- TiTaCr4 [F-43m]: WC calculated bandgap 0.00 eV
- MgGa6Al [P4/mmm], under 5 GPa: HSEsol calculated bandgap 0.00 eV
- Rb2AgTlF6 [C2/m], uniaxial strain ε = -1% along [100]: HSE06 calculated bandgap 2.69 eV
- HgBrI [Cmc2_1], under 4 GPa: LDA calculated bandgap 1.13 eV [lab value: HgBrI (alloy, Cmc21) at ambient pressure: band gap 2.7 eV (approximate absorption edge from UV-vis diffuse reflectance)]